DFT results

compound  symmetry  case  functional  remark  result  measured
AuCoTe₂  P6₃/mmc  -  PET-MAD-S 1.6 (machine-learned potential)  -  elastic tensor component C44 8.11 GPa; VRH Poisson's ratio 0.367; longitudinal acoustic velocity (polycrystalline average) 3.403 km/s; polycrystalline shear wave velocity 1.560 km/s; elastic Debye temperature θD 181.3 K  -
SrCd₂TeO₆  R-3  -  GW (G₀W₀@HSE06)  -  calculated minimum direct band gap 3.955 eV  -
AgHg2InSe4  Cm  -  HISS+SOC  -  calculated band gap Eg 0.56 eV  -
CdZnPbO₄  Imma  -  r²SCAN+rVV10  -  formation energy per atom -1.26 eV atom⁻¹  -
1T-MnSe₂  -  -  LDA (VWN)  -  net spin moment 0.93 Bohr magnetons per atom  MnSe2 (P-3m1): saturation moment per atom 1.3 μB (monolayer, film, approximate, MBE-grown on GaSe-seeded GaAs)
La₂PdCuGe₂  P-6m2  +1.6% uniaxial strain along [1-100]  DFT (PBEsol)  -  D(E) averaged from about 0.2 eV below to about 0.2 eV above EF 0.700 states/eV per atom; strain-induced change in total energy 1.826 meV per atom; uniaxial normal stress (compression negative) 1.592 GPa  -
BaLa2Ru  R3m  -  vdW-DF-cx  -  calculated band gap Eg 0.00 eV  -
In₃GaAlSb₅  R3m  -  hybrid DFT (HSE06)  doubtful  calculated minimum direct band gap 0.252 eV  -
β-Si₃N₄  -  -  DFT (PBEsol)  -  minimum optical phonon frequency ω_min at the Γ point (imaginary modes negative) 174.1 cm⁻¹; lattice thermal conductivity at 300 K, averaged over x, y and z 155.8 W/(m K); in-plane (⊥ c) lattice thermal conductivity at 300 K 106.8 W/(m K); c-axis lattice thermal conductivity at 300 K 253.8 W/(m K); mean phonon thermal conductivity κph at 300 K, excluding phonon-isotope scattering 162.5 W/(m K)  thermal conductivity 30 W/(m K) (ceramic, hot-pressed with sintering aids), thermal conductivity 69 W/(m K) (in the basal plane, 300 K), thermal conductivity 180 W/(m K) (β, along c, from thermal diffusivity)
fluorite CaF₂  -  -  DFT (r2SCAN)  -  volume per atom 13.4 A^3/atom  volume 13.58 Å³/atom (diffraction)
EuAg₄Sb₂  R-3m  -  DFT (r2SCAN)  -  net spin moment 1.00 Bohr magnetons per atom  saturation moment per atom 0.9857 μB (trigonal CaCu4P2-type, single crystal, in a saturating field, 2 K, VSM magnetisation)
ScGaAl₂N₄  Cm  -3% uniaxial strain along [001], other dimensions held  hybrid DFT (HSE06)  -  calculated band gap Eg 4.58 eV  -
Na₂TaNb₅O₁₆  P1  -  AM05  -  calculated minimum direct band gap 3.052 eV  -
Ru₃Cu₂Al₅  P4/mmm  -  optB88-vdW  -  formation energy per atom -0.50 eV atom⁻¹  -
SrRhZnAl₂  I4mm  -  DFT (r2SCAN)  -  formation energy per atom -0.52 eV atom⁻¹  -
La₂Sc₄In₃Ga₃  I4/mmm  -  r²SCAN+SOC  -  volume per atom 23.2 A^3/atom  -